Calculated properties

SnGeSeTe, 2D slab by rev-vdW-DF2 (remark: doubtful) → IP 4.88 eV
AuF (Fm-3m, No. 225) by DFT (LDA) → DOS near E_F (about ±0.2 eV) 0.791 states/eV per atom, average Fermi velocity 2.748 10⁵ m/s
MgPt2In3 (R3m, No. 160) by PET-OMat-S (machine-learned potential) → minimum optical phonon frequency ω_min at the Γ point (imaginary modes negative) 48.35 cm-1
Ag (Fm-3m) by DFT-PBE → DOS near E_F (about ±0.2 eV) 0.262 states/eV per atom, average Fermi velocity 14.24 10⁵ m/s, Voigt–Reuss–Hill shear modulus 29.01 GPa, Young's modulus (Voigt–Reuss–Hill average) 78.84 GPa, elastic stiffness coefficient c11 114.0 GPa, elastic stiffness coefficient c12 82.75 GPa [expt.: shear modulus = 29 GPa (fcc), Young's modulus = 76 GPa (fcc, 293 K), C11 = 124 GPa (fcc, 298 K), C12 = 93 GPa (single crystal, 300 K)]
WMoP3As (Cm, No. 8) by PET-MAD-S 1.6 (machine-learned potential) → minimum optical phonon frequency ω_min at the Γ point (imaginary modes negative) 151.0 cm-1
ZrTiVN (P-6m2, No. 187), under biaxial strain of -2% in the (0001) plane by DFT-PBEsol → DOS near E_F (about ±0.2 eV) 1.086 states/eV per atom, energy difference ΔE with respect to the unstrained lattice 12.85 meV atom⁻¹, mean in-plane stress σ_∥ (positive = tensile) -7.566 GPa
ZnTa2O6 (C2/m), at 20 GPa by PBE0@PBE → calculated E_gap 6.15 eV [expt.: ZnTa2O6 (Pbcn) at ambient pressure: band gap = 4.36 eV]
SmO (Fm-3m, No. 225) by DFT-PBEsol → a 4.944 Å, calculated density 9.146 g cm⁻³, mean NN distance 2.472 Å [expt.: a = 4.943 Å (rock salt, phase prepared at high pressure)]
Tl4V2O7 (P-3m1, No. 164), +2% axial strain in the [1-100] direction by HSEsol → calculated minimum direct band gap 3.447 eV
CdZnAl4O8 (F-43m, No. 216), uniaxial [110] strain of +4.5%, laterally clamped by DFT-PBE → calculated E_gap 2.67 eV
KScNb2O6 (Amm2, No. 38) by DFT-PBE → enthalpy of formation -2.57 eV atom⁻¹
SbNbTe4 (Cmmm, No. 65) by DFT-PBE → calculated E_gap 0.00 eV
ScLu2AlO6 (R3, No. 146) by SevenNet-0 (machine-learned potential) → Voigt–Reuss–Hill shear modulus 78.00 GPa, Young's modulus (Voigt–Reuss–Hill average) 201.2 GPa, elastic stiffness coefficient c11 306.4 GPa, elastic stiffness coefficient c12 147.6 GPa, elastic stiffness coefficient c13 97.54 GPa, elastic stiffness coefficient c33 195.5 GPa
SrHfO3 (Cmcm, No. 63), +0.5% axial strain in the [100] direction by MACE-MPA-0 (machine-learned potential) → atomic volume 14.0 Å^3/atom
Pb2SeTe (P4mm, No. 99), -0.5% axial strain in the [001] direction by DFT (LDA) (remark: without LO-TO splitting) → ω_max(Γ) 109 cm-1
Hf2TiGeO8 (P2/m, No. 10) by DFT-r2SCAN (remark: doubtful: it includes the strain energy of another functional's geometry) → enthalpy of formation -3.20 eV atom⁻¹
ScInGa2Al2N6 (Cm, No. 8), under biaxial strain of +1% in the (100) plane by MACE-MPA-0 (machine-learned potential) → atomic volume 12.6 Å^3/atom
GeSi3C4 (P3m1), +0.75% uniaxial strain along [0001] by WC → hole effective mass (harmonic mean over directions) 0.578 m_e
HfTi3O8 (Cmmm, No. 65), -0.75% axial strain in the [010] direction by GFN1-xTB (tight binding) → atomic volume 9.6 Å^3/atom
PbSiC2 (P3m1, No. 156), under biaxial strain of -1.5% in the (10-10) plane by HSE06@PBE → calculated E_gap 1.46 eV
LaHg2 (P6/mmm, No. 191) by r²SCAN+D4 → atomic volume 26.3 Å^3/atom [expt.: volume = 25.83 Å³/atom (diffraction)]
MnFe2PdNi2 (Cm, No. 8) by DFT (LDA) → total magnetic moment per atom 1.56 μB per atom
HfPtS4 (P2/m, No. 10), -3% axial strain in the [001] direction by HSE06@PBE → calculated minimum direct band gap 1.658 eV
Sc2Ge2Te5 (P-3m1, No. 164), under biaxial strain of -0.5% in the (11-20) plane by r²SCAN+rVV10 → atomic volume 28.4 Å^3/atom